Simulation summary

- Zr3ReAl3Si2 (space group P-62m), +1% uniaxial strain along [0001]: PET-OMAD-S (machine-learned potential) atomic volume 17.0 Å³/atom
- diamond (C): DFT (PBEsol) isotropic shear modulus μ (Hill approximation) 527.5 GPa, E_VRH 1139 GPa, elastic modulus C11 1071 GPa, elastic modulus C12 141.2 GPa, elastic modulus C44 573.9 GPa [measured: shear modulus 535.7 GPa (295 K, Voigt-Reuss-Hill average of measured elastic constants), Young's modulus 1200 GPa (diamond, natural diamond), C11 1040 GPa (diamond), C12 125.2 GPa (diamond), C44 578 GPa (single crystal, 300 K)]
- orthorhombic AgAl (space group Cmcm, orthorhombic): DFT-LDA density of states within about 0.2 eV of the Fermi energy 0.273 states/eV per atom, average Fermi velocity 10.48 10⁵ m/s
- trigonal Rb2PdNiH6 (space group P-3m1, trigonal), lattice parameters set to K2PdNiH6 values: r2SCAN meta-GGA incompressibility 41 GPa
- trigonal ordered Zr0.75Ti0.25Sb0.5As0.5 (space group P3m1, trigonal), P3m1 ordered phase, 20% dissimilar pairs: HSE06 hybrid DFT computed E_gap 0.00 eV
- tetragonal PbSn2ZnSe4 (space group P4mm, tetragonal): PET-MAD-S 1.6 (machine-learned potential) atomic volume 26.3 Å³/atom
- orthorhombic VB4 (space group Immm, orthorhombic): HSE06 hybrid DFT incompressibility 275 GPa
- Ti5Mo4 (space group P-3m1), +1.2% biaxial strain in the (10-10) plane: r2SCAN meta-GGA atomic volume 16.2 Å³/atom